First-principles data

HSE gives Ru2GaP (space group P21, no. 4) a theoretical least direct gap of 0.59 eV.
HSE gives Mg4CdTe5 (space group P3m1) a theoretical least direct gap of 2.49 eV and a theoretical band gap with spin-orbit coupling of 2.20 eV.
HSE gives Ho2Ge2O7 (space group C2/m, no. 12) (remark: 4f levels left out) a theoretical least direct gap of 5.85 eV.
HSE gives ordered Rb0.5Li0.5O (space group P21/m, no. 11) a theoretical least direct gap of 4.39 eV and a theoretical band gap with spin-orbit coupling of 4.36 eV.
HSE gives HTeO3 (space group Pna21, no. 33) a theoretical least direct gap of 4.00 eV.
HSE predicts that TlSnF3 (space group R3c, no. 161) has a theoretical least direct gap of 4.17 eV.
HSE gives BaSrAlNbO6 (space group F-43m, no. 216) a theoretical least direct gap of 4.50 eV and a theoretical band gap with spin-orbit coupling of 4.46 eV.
HSE gives AlV3O9 (space group C2/c, no. 15) a theoretical least direct gap of 3.90 eV.
HSE gives Ba2CdO3 (space group Imm2, no. 44) a theoretical least direct gap of 3.14 eV and a theoretical band gap with spin-orbit coupling of 2.26 eV.
HSE gives Bi5HfO7(NO3)4F (space group P1, no. 1) a theoretical least direct gap of 3.98 eV and a theoretical band gap with spin-orbit coupling of 3.00 eV.
HSE predicts that GaAl3O6 (space group R-3) has a theoretical least direct gap of 6.94 eV. In experiments on GaAl3O6 (alloy, R-3c), the band gap is 7.88 eV (film, XPS energy-loss onset).
HSE predicts that Zn3Al2Sn3N8 (space group Pc, no. 7) has a theoretical least direct gap of 1.95 eV.
HSE predicts that V3(PO4)2 (space group P21/c, no. 14) has a theoretical least direct gap of 3.34 eV, a density of 3.37 g/cm³ and an energy above competing phases of 72 meV/atom.
HSE gives chalcopyrite AgAlTe2 a theoretical least direct gap of 2.07 eV. Experimentally, it has a band gap of 2.27 eV.
HSE predicts that RbCuHfS3 (space group Cmcm, no. 63) has a theoretical least direct gap of 1.70 eV, a theoretical band gap with spin-orbit coupling of 1.70 eV, a density of 5.17 g/cm³ and an energy above competing phases of -75 meV/atom. In the lab, RbCuHfS3 (Cmcm) shows a band gap of 1.7 eV (powder, diffuse reflectance).
HSE gives La6Sc4Ga5BO24 (space group I-4c2, no. 120) a theoretical least direct gap of 4.52 eV, a theoretical band gap with spin-orbit coupling of 4.50 eV, a density of 5.65 g/cm³ and an energy above competing phases of 46 meV/atom.